DFT results

Formula; Symmetry; Functional; Volume per atom [Å3/atom]; measured
CsCuS6; P-1; r2SCAN+rVV10; 25; volume 25.24 Å³/atom (diffraction)
Cl1 O8 Si2 Y3; Pnma, no. 62; r2SCAN; 13; volume 13.45 Å³/atom (diffraction)
C3 Na2 O9 Pb2; Amm2, no. 38; r2SCAN; 14; -
Mn1 Ni9 Si2; P4/mmm, no. 123; r2SCAN; 11; -
Ag5 Ca2 Zn4; Immm, no. 71; r2SCAN; 20; -
In1 Pd3 Ti2; P-3m1, no. 164; r2SCAN; 16; -
Au3 Pd2; Cmcm, no. 63; r2SCAN; 16; -
Hf1 Mg2 N6 Ta3; C2/m, no. 12; r2SCAN; 11; -
C1 N5 U6; C2/m, no. 12; r2SCAN; 15; -
BiNi2ScO6; R3; r2SCAN+U; 11; -
Ga2 Ir2 Sr3; Pbcm, no. 57; r2SCAN; 25; -
C22H34O4; P-1, no. 2; r2SCAN+rVV10; 8; -
C22H42Cl4N4Pd; C2/m, no. 12; r2SCAN+rVV10; 9; -
F2 N1 Na1 O4 S2; P21/c, no. 14; r2SCAN; 14; volume 14.21 Å³/atom (113 K, diffraction)
Ca1 Cd1 O2; P4/mmm, no. 123; r2SCAN; 13; -
Al2 Pd1 Pt1 Sr1; P4/nmm, no. 129; r2SCAN; 20; -
Ni2 O8 Sr3 Y1; Amm2, no. 38; r2SCAN+U; 12; -
Cl3 H2 I1 Rb6; C2/m, no. 12; r2SCAN+rVV10; 36; -
Ti6Rh2N; P21/c; r2SCAN; 15; -
Na3 Pu2 Sc1 Se6; C2/m, no. 12; r2SCAN+rVV10; 25; -
Cr2 Cu1 Mn1 O6; R3, no. 146; r2SCAN+U; 10; -
Ca1 Ga5 Pt1; P4/mmm, no. 123; r2SCAN; 19; -
indium sesquitelluride; Cm, no. 8; r2SCAN+rVV10; 33; In2Te3 (F-43m): volume 35.18 Å³/atom (diffraction)
La2 Sn1 Te1; C2/c, no. 15; r2SCAN+rVV10; 35; -
K1 O4 Rb6; P63mc, no. 186; r2SCAN+rVV10; 23; -
As2 O6 Sr1; P-31m, no. 162; r2SCAN; 12; -
Au1 In3 Y2; Pmm2, no. 25; r2SCAN; 24; -
ZnNpF6·3H2O; C2/c, no. 15; r2SCAN+U; 10; -
Ge1 Mn1 Pt1; P-6m2, no. 187; r2SCAN; 15; -
Pd3V4Te16; C2/m; r2SCAN+rVV10; 26; -
Zr5Ga2Sb; I4/mcm; r2SCAN; 21; -
C2H6ClCuN7; P21/c, no. 14; r2SCAN+rVV10; 10; volume 11.24 Å³/atom (293 K, diffraction)